First-principles data

We ran PET-OMat-S (machine-learned potential) on Al3Sc2In2N7 (aluminum scandium indium nitride) [I4/mmm, No. 139] and found that its shear modulus (VRH average) is 125.4 GPa, its VRH Young's modulus is 306.9 GPa, its second-order elastic constant C11 is 393.4 GPa, its second-order elastic constant C12 is 42.68 GPa, its second-order elastic constant C13 is 123.5 GPa and its second-order elastic constant C33 is 297.4 GPa.
We ran r²SCAN+D3(BJ) on IrGe (iridium germanide) [P21/c, No. 14] and found that its electronic density of states near the Fermi level (within about 0.2 eV) is 0.121 states/eV per atom.
When the U-Co-Ga compound UCoGa5 [P4/mmm, No. 123] is calculated with TM, the electronic density of states near the Fermi level (within about 0.2 eV) is 0.526 states/eV per atom.
We ran LDA+U on NiBiF5 (nickel bismuth fluoride) [C2/c, No. 15] (spins parallel) and found that its maximum spin magnetic moment on a single atom is 1.711 Bohr magnetons.
When K2SeCl4I2 [I4/mmm, No. 139] is calculated with DD-RSH-CAM, the calculated minimum direct energy gap is 3.103 eV.
We ran MS1 on palmierite-type Ba3Nb2O8 [R-3m, No. 166] (at 3 GPa) and found that its average volume per atom is 17.0 A^3/atom. As measured, Ba3Nb2O8 (R-3m) at ambient pressure has a volume of 17.29 Å³/atom (diffraction).
When PdSe (palladium selenide) [P63/mmc, No. 194] is calculated with PBEsol, the heat of formation is -0.30 eV/atom.
When FeSiAl [I4mm] is calculated with PET-OMat-S (machine-learned potential), the average volume per atom is 12.3 A^3/atom.
When AuCl3 (gold chloride) [P21/c, No. 14] (+0.75% biaxial strain in the (001) plane) is calculated with evGW0@r²SCAN, the calculated band gap is 3.55 eV.
When ordered Mg0.5Zn0.5S [P-4m2, No. 115] is calculated with HSE06, the average volume per atom is 21.3 A^3/atom.
When MgVO3 (magnesium vanadium oxide) [Cmcm, No. 63] (+2.4% biaxial strain in the (100) plane) is calculated with vdW-DF2, the magnetic moment is 0.20 Bohr magnetons per atom.
When Pb3HgTe4 [P4/mmm] (at 4 GPa) is calculated with PBEsol, the reflectance R at λ = 589 nm is 67.16 %, the real refractive index (193 nm) is 1.385 and the absorption index k at 193 nm is 1.885.
When SrLaVO4 [I4mm] is calculated with r2SCAN, the average volume per atom is 13.4 A^3/atom.
When Ga4AlP2As3 [Imm2, No. 44] (+2.4% biaxial strain in the (010) plane, other dimensions held) is calculated with HSE06, the strong-absorption edge at α = 10 × 10⁴ cm⁻¹ is 2.632 eV, the reflectance R at λ = 589 nm is 31.22 %, the real refractive index (589 nm) is 3.532, the real refractive index (193 nm) is 1.786 and the absorption index k at 193 nm is 2.848.
We ran r²SCAN+D3(BJ) on C26H18Se2 [P-1] (at 2 GPa) and found that its wavenumber of the lowest-lying optical phonon at the Brillouin zone centre (negative if imaginary) is 41.15 cm⁻¹.
When Cs2PdTeO6 [P-3m1, No. 164] is calculated with r²SCAN-L, the average volume per atom is 19.1 A^3/atom.
We ran PBEsol+SOC on CrCo [Pm-3m] (on the lattice of CrAl) and found that its magnetic moment is 0.75 Bohr magnetons per atom.
When MnFe3 [Pmma] is calculated with PBEsol+DMFT, the largest local d moment surviving at long times in the paramagnet is 1.627 Bohr magnetons and the largest instantaneous d-shell moment m_inst is 2.467 Bohr magnetons.
When MnGa2BiO8 (manganese gallium bismuth oxide) [Cmmm, No. 65] is calculated with PET-OMat-S (machine-learned potential), the wavenumber of the lowest-lying optical phonon at the Brillouin zone centre (negative if imaginary) is -76.14 cm⁻¹.
When GaAl4As4Sb [Imm2] (+1.5% biaxial strain in the (001) plane, other dimensions held) is calculated with MACE-MPA-0 (machine-learned potential), the total energy per atom referenced to zero strain is 4.964 meV/atom and the half-trace of the in-plane stress tensor (compression negative) is 2.076 GPa.
When Sc5PdGe4 (scandium palladium germanide) [P4/mmm, No. 123] is calculated with WC, the electronic density of states near the Fermi level (within about 0.2 eV) is 0.787 states/eV per atom.
We ran PBEsol on the Ba-Pt-Cu-Sn compound Ba2Pt3CuSn4 [P-4m2, No. 115] (+3% uniaxial strain along [001]) and found that its electronic density of states near the Fermi level (within about 0.2 eV) is 0.519 states/eV per atom, its total energy per atom referenced to zero strain is 5.087 meV/atom and its tension-positive uniaxial stress is 2.105 GPa.
When MnCr2GeSe6 [R3, No. 146] is calculated with HSE06, the magnetic moment is 1.09 Bohr magnetons per atom.
When KBiHfTiO6 [F-43m] is calculated with MACE-MPA-0 (machine-learned potential) (remark: without LO-TO splitting), the highest Γ-point phonon frequency is 821 cm⁻¹.